## Rb2PbMnCl6 in #225
HSE06 results
maximum absolute site-projected moment within Mn spheres: 4.45 μB

## LaErTe3 in #63
r²SCAN+rVV10 results
Bader partial charge averaged over La sites: 1.74 e
Bader partial charge averaged over Er sites: 1.77 e
Bader partial charge averaged over Te sites: -1.17 e

## orthorhombic black elemental phosphorus
r²SCAN+rVV10 results
g(EF): 0.004 per eV per atom

## CuUF6 in P-1
HSE06 results
maximum absolute site-projected moment within U spheres: 1.61 μB
maximum absolute site-projected moment within Cu spheres: 0.83 μB

## LaPt3As in #129
HSE06 results
bandgap calculated with spin–orbit coupling (SOC): 0.00 eV

## C12H7F4I2NO in #2
r²SCAN+rVV10 results
C–H nearest-neighbor distance: 1.08 Å
O–N nearest-neighbor distance: 1.31 Å
C–F nearest-neighbor distance: 1.33 Å
shortest C–C distance: 1.38 Å
C–I nearest-neighbor distance: 2.10 Å

## TiNi5Si in P4/mmm
r2SCAN results
cell volume per atom: 11.7 Å³/atom

## Sr2NiFeO6 in Fm-3m
r²SCAN+U results
net magnetic moment μ: 0.47 μ_B/atom
measured: SrFe0.5Ni0.5O3 (alloy, Pm-3m): saturation moment per atom 0.36 μB (5 K, SQUID magnetometry)

## ZnMnIrO6 in #163
r²SCAN+U results
cell volume per atom: 10.4 Å³/atom

## RhPtAu2 in #99
r2SCAN results
free-carrier plasma frequency: 4.69 eV
root mean square (RMS) electron velocity on the Fermi surface: 4.65 ×10⁵ m/s
electrical resistivity times electron MFP: 12.0 ×10⁻¹⁶ Ω m²
minimum plasma energy ħω_p: 4.18 eV
largest principal plasma frequency: 4.92 eV
figure of merit ρλ along the optimal transport axis: 10.1 ×10⁻¹⁶ Ω m²

## Sc6PuO12 in R-3
r²SCAN shifted to the HSE06 gap results
long-wavelength refractive index: 2.10
clamped-ion dielectric permittivity ε(∞): 4.41
n(589 nm): 2.16
optical birefringence (λ → ∞): 0.064
Δn at 589 nm: 0.070
reciprocal dispersive power: 25

## Cs2RbSr2Br7 in #139
r²SCAN+rVV10 results
cell volume per atom: 42.4 Å³/atom

## Ag3(AsF6)F6 in P-1
r²SCAN shifted to the HSE06 gap results
long-wavelength refractive index: 2.28
clamped-ion dielectric permittivity ε(∞): 5.21
optical birefringence (λ → ∞): 0.982
Δn at 589 nm: 0.914
E_onset (direct absorption, α = 1/μm): 1.68 eV
computed absorption onset relative to the band gap: 0.11 eV

## KAgRe2O8 in C2/m
r2SCAN results
me* along b: 2.5 m_e
effective electron mass at 16° to the a direction: 3.6 m_e
electron effective mass at 16° from the normal to the ab plane: 5.7 m_e

## SrCuAuSi2 in I-4m2
r2SCAN results
Bader partial charge averaged over Sr sites: 1.38 e
Bader partial charge averaged over Cu sites: -0.08 e
Bader partial charge averaged over Au sites: -1.04 e
Bader partial charge averaged over Si sites: -0.12 e

## BaZn in #221
r2SCAN results
mean ε2 over 800–2500 nm (interband only, no Drude term): 21